Computed values

## rutile HfO2, +3% [110] uniaxial strain, lateral dimensions fixed
DFT (PBEsol) results
lowest optical phonon at the zone centre (negative if imaginary): 92.54 cm⁻¹
mean electronic relative permittivity: 4.717
long-wavelength refractive index (mean over directions): 2.172
measured: unstrained HfO2 (phase not stated): electronic permittivity 4 (refractive index squared), refractive index 2.08 (at 600 nm, 298 K)

## Sn3SSeTe in Cm
PET-OMAD-S (machine-learned potential) results
lowest optical phonon at the zone centre (negative if imaginary): 31.87 cm⁻¹

## ordered Sc0.5Ga0.5N in R-3m, rhombohedral, with the lattice vectors of ScInN2
DFT (PBE) results
lowest optical phonon at the zone centre (negative if imaginary): -91.60 cm⁻¹
mean electronic relative permittivity: 10.46
long-wavelength refractive index (mean over directions): 3.235

## As1 Ca2 Rb2 Sb1 in P4mm, tetragonal, +1.5% biaxial (001) strain at constant perpendicular cell length
DFT (PBEsol) results
lowest optical phonon at the zone centre (negative if imaginary): 37.75 cm⁻¹

## B2 AuZn, +2% biaxial (001) strain at constant perpendicular cell length
DFT (PBE) results
lowest optical phonon at the zone centre (negative if imaginary): 110.1 cm⁻¹

## cubic perovskite CaTiO3, at a pressure of 6 GPa
PET-OMAD-S (machine-learned potential) results
lowest optical phonon at the zone centre (negative if imaginary): -113.6 cm⁻¹

## ordered Ge0.125Si0.875 in Cmm2, orthorhombic, at a pressure of 1.5 GPa
Tersoff (force field) results
lowest optical phonon at the zone centre (negative if imaginary): 128.4 cm⁻¹

## ZnTeO4 in F-43m
DFT (PBE) results
lowest optical phonon at the zone centre (negative if imaginary): -137.8 cm⁻¹

## Ba1 O6 Pb1 Zr2 in Cm, monoclinic
DFT-LDA results
lowest optical phonon at the zone centre (negative if imaginary): -40.74 cm⁻¹

## LuCrO3 in Pnma, at 6 GPa
DFT (PBEsol) results
remark: not the ground state
lowest optical phonon at the zone centre (negative if imaginary): 77.72 cm⁻¹

## Cd2Bi2O7 in Fd-3m
MACE-MPA-0 (machine-learned potential) results
lowest optical phonon at the zone centre (negative if imaginary): 56.22 cm⁻¹

## Cu1 O10 Sn4 Zn1 in Amm2, orthorhombic
MACE-MPA-0 (machine-learned potential) results
lowest optical phonon at the zone centre (negative if imaginary): -34.46 cm⁻¹

## Al2 As1 In1 P4 in P3m1, trigonal
PET-MAD-S 1.6 (machine-learned potential) results
lowest optical phonon at the zone centre (negative if imaginary): 53.82 cm⁻¹

## B1 N1 in P63/mmc, hexagonal, biaxial ε∥ = -1%, (0001) plane
vdW-DF-cx results
lowest optical phonon at the zone centre (negative if imaginary): 38.95 cm⁻¹

## Ga1 Mg1 N4 Sc1 Sn1 in Pm, monoclinic
DFT (PBEsol) results
lowest optical phonon at the zone centre (negative if imaginary): 100.2 cm⁻¹

## delafossite CuAlO2 in R-3m, rhombohedral
DFT (PBE) results
lowest optical phonon at the zone centre (negative if imaginary): 152.1 cm⁻¹
mean electronic relative permittivity: 5.511
measured: electronic permittivity 3.6 (single crystal, along c, refractive index from interference fringes)

## rhombohedral KNbO3 in R3m, rhombohedral, +1% [11-20] uniaxial strain
DFT (PBE) results
remark: doubtful
lowest optical phonon at the zone centre (negative if imaginary): 151.9 cm⁻¹

## Ag1 Al1 Te2 in I-42d, tetragonal
r2SCAN meta-GGA results
lowest optical phonon at the zone centre (negative if imaginary): 31.82 cm⁻¹
mean electronic relative permittivity: 7.581
long-wavelength refractive index (mean over directions): 2.753

## Se1 Sn1, 2D slab
DFT (PBE) results
lowest optical phonon at the zone centre (negative if imaginary): 45.62 cm⁻¹

## Ga1 In1 S6 Sc2 in P-3m1, trigonal
SevenNet-l3i5 (machine-learned potential) results
lowest optical phonon at the zone centre (negative if imaginary): -83.22 cm⁻¹

## ordered Si0.5Ge0.5 in Imm2, orthorhombic, biaxial ε∥ = +1%, (001) plane
SevenNet-0 (machine-learned potential) results
lowest optical phonon at the zone centre (negative if imaginary): 70.73 cm⁻¹

## Al2 N3 Sc1 in P63mc, hexagonal
r2SCAN meta-GGA results
lowest optical phonon at the zone centre (negative if imaginary): 75.04 cm⁻¹
mean electronic relative permittivity: 5.060
long-wavelength refractive index (mean over directions): 2.249
birefringence (extraordinary less ordinary index): -0.014

## Sr2HfTiO6 in C2/m
MACE-MPA-0 (machine-learned potential) results
lowest optical phonon at the zone centre (negative if imaginary): 55.63 cm⁻¹

## Ge1 N2 Zn1 in R3m, rhombohedral, at a pressure of 5 GPa
PET-OMat-S (machine-learned potential) results
lowest optical phonon at the zone centre (negative if imaginary): 120.1 cm⁻¹